In experiments on bulk CsCdBr3 (P63/mmc), the optical gap is 4.1 eV (experimental value quoted from earlier work). At the PBE0@PBE level, hexagonal cesium cadmium bromide(10$\bar{1}$0) surface [P6$_3$/mmc] (13.2 Å thick film) shows a calculated minimum direct band gap of 4.946 eV. At the PBE+D3(BJ) level, sulfur at the selenium position (SSe) (site 2 of 3) in trigonal Hf$_2$ZrSe$_6$ [P$\bar{3}$m1] (sublattice concentration 1/24) shows a substitution energy of -0.5 eV.